- Fe2CoNi (No. 160): LDA (VWN) density of states within about 0.2 eV of the Fermi level 1.346 states/eV per atom, mean Fermi velocity 2.114 10⁵ m/s, spin polarisation near the Fermi level -48.26 %, largest spin moment on one atom 2.458 μB
- NbP (niobium monophosphide) (No. 194): DFT (r2SCAN) density of states within about 0.2 eV of the Fermi level 0.644 states/eV per atom, mean Fermi velocity 3.721 10⁵ m/s
- Co (Fm-3m): DFT (r2SCAN) density of states within about 0.2 eV of the Fermi level 0.645 states/eV per atom, mean Fermi velocity 5.398 10⁵ m/s, spin polarisation near the Fermi level -60.68 %, shear modulus (Hill average) 105.2 GPa, Young's modulus (Hill average) 270.3 GPa, elastic constant C11 282.6 GPa; vs experiment: Young's modulus 199.7 GPa (β (fcc), 298 K), C11 225 GPa (298 K); Co (P63/mmc): shear modulus 80 GPa (298 K)
- Ge3Sn2C3 (No. 156), uniaxial strain ε = +3.6% along [0001]: rev-vdW-DF2 density of states within about 0.2 eV of the Fermi level 0.323 states/eV per atom, energy relative to the unstrained cell 5.183 meV/atom, uniaxial stress, positive in tension 2.557 GPa
- ZrAs (Fm-3m): DFT-PBE density of states within about 0.2 eV of the Fermi level 0.504 states/eV per atom, mean Fermi velocity 7.314 10⁵ m/s, shear modulus (Hill average) 58.90 GPa, Young's modulus (Hill average) 151.7 GPa, elastic constant C11 291.5 GPa, elastic constant C12 33.19 GPa
- PtNi3GeSi3 (No. 6), (001) in-plane biaxial strain of +1.6%: DFT-PBE density of states within about 0.2 eV of the Fermi level 0.303 states/eV per atom, energy relative to the unstrained cell 4.879 meV/atom, mean in-plane stress, positive in tension 3.703 GPa
- Ti3Co3Ge2Si (No. 174), (0001) in-plane biaxial strain of -2%: DFT-PBE density of states within about 0.2 eV of the Fermi level 0.685 states/eV per atom
- WMoCo6 (No. 187): r2SCAN+rVV10 density of states within about 0.2 eV of the Fermi level 0.642 states/eV per atom, spin polarisation near the Fermi level 21.39 %, largest spin moment on one atom 0.801 μB
- ZrMoN2 (No. 187), +1.5% biaxial strain parallel to (0001), zero out-of-plane strain: DFT-PBE density of states within about 0.2 eV of the Fermi level 0.255 states/eV per atom, energy relative to the unstrained cell 9.340 meV/atom, mean in-plane stress, positive in tension 8.987 GPa
- ZrNiSi2 (No. 123): revPBE density of states within about 0.2 eV of the Fermi level 0.481 states/eV per atom, mean Fermi velocity 4.717 10⁵ m/s
- TiTaNbC3 (I4mm): DFT-PBE density of states within about 0.2 eV of the Fermi level 0.336 states/eV per atom
- Ba2GaSbO6 (No. 123): WC (remark: doubtful) density of states within about 0.2 eV of the Fermi level 0.033 states/eV per atom
- PdPtNi2 (P2/m): DFT-PBE density of states within about 0.2 eV of the Fermi level 1.558 states/eV per atom, mean Fermi velocity 2.540 10⁵ m/s, spin polarisation near the Fermi level -71.18 %, largest spin moment on one atom 0.846 μB
- Ni3Sn2Bi2 (No. 12), (010) in-plane biaxial strain of -3%: DFT-PBE (remark: doubtful: the k-mesh, or the interpolation on it, may be too coarse) density of states within about 0.2 eV of the Fermi level 0.437 states/eV per atom
- CoPtNi6 (No. 25): DFT (LDA) density of states within about 0.2 eV of the Fermi level 1.544 states/eV per atom, spin polarisation near the Fermi level -73.35 %, largest spin moment on one atom 1.785 μB
- FeCo2NiB4 (No. 6), uniaxial strain ε = -1% along [010]: DFT-PBE (remark: doubtful) density of states within about 0.2 eV of the Fermi level 0.279 states/eV per atom
- Fe5CoPtNi (No. 123), uniaxial strain ε = -1.6% along [010]: DFT-PBEsol density of states within about 0.2 eV of the Fermi level 1.001 states/eV per atom, spin polarisation near the Fermi level -39.29 %, largest spin moment on one atom 2.599 μB, energy relative to the unstrained cell 0.477 meV/atom, uniaxial stress, positive in tension -0.744 GPa
- Ag3Au3Sn2 (No. 187), cell parameters taken from Ag3Cu3Sn2: DFT (r2SCAN) density of states within about 0.2 eV of the Fermi level 0.221 states/eV per atom
- SrYCo4C4 (No. 22), -3% biaxial strain parallel to (001), zero out-of-plane strain: DFT-PBE density of states within about 0.2 eV of the Fermi level 0.647 states/eV per atom
- Ni6GeSi (No. 123), (001) in-plane biaxial strain of +2%: DFT-PBEsol (remark: doubtful: the average over energy may be far from the value at the Fermi level itself, and can even change the other way) density of states within about 0.2 eV of the Fermi level 0.462 states/eV per atom
- SrSi2 (I4/mmm): DFT-PBE density of states within about 0.2 eV of the Fermi level 0.430 states/eV per atom, mean Fermi velocity 5.135 10⁵ m/s, elastic constant C11 44.82 GPa, elastic constant C12 17.20 GPa, elastic constant C13 -3.60 GPa, elastic constant C33 120.2 GPa
- LaFeNi4 (No. 187), (11-20) in-plane biaxial strain of +2.4%: DFT (r2SCAN) density of states within about 0.2 eV of the Fermi level 0.741 states/eV per atom, spin polarisation near the Fermi level -54.71 %, largest spin moment on one atom 2.939 μB; vs experiment: unstrained LaFeNi4 (alloy, P6/mmm): ordered moment 2.11 μB (for Fe, 20 K, neutron powder diffraction)
- MoSiC2 (No. 156): DFT-PBEsol density of states within about 0.2 eV of the Fermi level 0.305 states/eV per atom, mean Fermi velocity 3.589 10⁵ m/s
- WPF (No. 187): DFT-PBEsol density of states within about 0.2 eV of the Fermi level 0.909 states/eV per atom
- B3AlP2Sb2 (No. 38): DFT-PBE density of states within about 0.2 eV of the Fermi level 0.158 states/eV per atom
- MoReS2Te2 (No. 156), -4.5% biaxial strain parallel to (0001), zero out-of-plane strain: PBE+D3(BJ) density of states within about 0.2 eV of the Fermi level 0.336 states/eV per atom, mean in-plane stress, positive in tension -11.13 GPa
- HgInSSe (No. 187): DFT (LDA) density of states within about 0.2 eV of the Fermi level 0.265 states/eV per atom, mean Fermi velocity 7.585 10⁵ m/s
- Ca2SnSb (No. 38), (010) in-plane biaxial strain of +0.8%: DFT (LDA) density of states within about 0.2 eV of the Fermi level 0.567 states/eV per atom, mean Fermi velocity 4.861 10⁵ m/s, mean in-plane stress, positive in tension 0.668 GPa
- ScFeS3 (Pm-3m): DFT-PBE density of states within about 0.2 eV of the Fermi level 0.908 states/eV per atom, spin polarisation near the Fermi level -68.31 %, largest spin moment on one atom 2.189 μB
- HfSi3C2Ge2 (No. 38): DFT-PBEsol density of states within about 0.2 eV of the Fermi level 0.221 states/eV per atom
- TiMo2Al (Fm-3m): DFT (LDA) density of states within about 0.2 eV of the Fermi level 1.412 states/eV per atom, mean Fermi velocity 3.153 10⁵ m/s
- Co2CuPtAl4 (No. 1), uniaxial strain ε = +1.6% along [001]: LAK density of states within about 0.2 eV of the Fermi level 0.620 states/eV per atom